Computed values

* CdI2 (No. 166): PET-OMat-S+D3(BJ) (machine-learned potential) V/N 35.7 Å³ per atom [experiment: volume = 35.47 Å³/atom (diffraction)]
* Li4Sr2AsPH2 (No. 38): r2SCAN V/N 16.8 Å³ per atom